Compound; Space group; Case; Functional; Result; measured
calcite-type MgCO3; -; -; PBE+D4; me* 1.15 m0; -
rock-salt ZrC; -; [110]–[001] shear strain: +3.38%; DFT (PBEsol); "λ 0.171; electron mean free path λ (300 K) 22.29 nm"; -
ZrWC2; P-6m2; -; PW91; calculated energy band gap 0.00 eV; -
epsilon-FeSi; P213, #198; -; DFT (PBEsol); "aggregate compressional wave velocity VP 8.253 km/s; aggregate shear-wave velocity VS 4.839 km/s; θD^el 725.0 K"; Debye temperature 680 K (single crystal, from elastic constants, from measured low-temperature elastic constants)